{"compound": "GaAlN2", "space_group": "Pmn2_1", "system": "+1.5% (100) biaxial strain", "method": "PBEsol", "me* [m0]": 0.24}
{"compound": "TiWCo4", "space_group": "F-43m", "system": "+2.25% (111) biaxial strain", "method": "PBE", "cell length a [Å]": 6.685, "calculated density [g/cc]": 10.40, "average nearest-neighbour interatomic distance [Å]": 2.456, "minimum first-shell distance around Ti [Å]": 2.723, "distance from Ti to its farthest first-shell neighbor [Å]": 2.905, "lattice strain Δd/d0 of the (111) planes [%]": -1.533}
{"compound": "MnFeCo2Ni4", "space_group": "Pmm2", "method": "PBEsol", "magnetization M [Bohr magnetons per atom]": 1.37}
{"compound": "Zn4Te2SSe", "space_group": "Amm2", "system": "under 4 GPa", "method": "PBEsol", "distance from Te to its farthest first-shell neighbor [Å]": 2.561, "relative volume change [%]": -5.699}
{"compound": "filled skutterudite NaFe4Sb12", "method": "SevenNet-l3i5 (machine-learned potential)", "cell volume per atom [A^3/atom]": 22.9}
{"compound": "ilmenite-type manganese metagermanate", "space_group": "R-3", "method": "PBEsol", "remark": "doubtful", "calculated electronic band gap [eV]": 0.95}
{"compound": "BiSbSe2Te", "space_group": "R3m", "system": "+1.2% (0001) biaxial strain", "method": "B3LYP", "calculated direct gap Eg,dir [eV]": 0.971, "measured": "unstrained BiSbSe2Te (tetradymite solid solution, R-3m): band gap 0.3 eV (77 K, scanning tunneling spectroscopy)"}
{"compound": "Pd3Fe", "space_group": "P4/mmm", "method": "r2SCAN", "remark": "not the ground state", "magnetization M [Bohr magnetons per atom]": 0.00, "measured": "Pd3Fe (Pm-3m): saturation moment per atom 1.1 μB (magnetic induction)"}
{"compound": "HgBe3S3Se", "space_group": "P3m1", "method": "PBE", "B0 [GPa]": 72}
{"compound": "cesium hexaiodostannate", "space_group": "Fm-3m", "system": "uniaxial strain ∥ [111]: +2%, transverse dimensions constant", "method": "HSE06@PBE", "calculated electronic band gap [eV]": 1.02}
{"compound": "RuSi2", "space_group": "Fm-3m", "method": "PBE", "cell volume per atom [A^3/atom]": 15.3}
{"compound": "Ba2ZrTiO6", "space_group": "Fm-3m", "system": "+2% (001) biaxial strain", "method": "rigid-ion Morse (force field)", "strain energy per atom [meV atom⁻¹]": 8.613, "avg. in-plane stress (+ = tension) [GPa]": 4.845}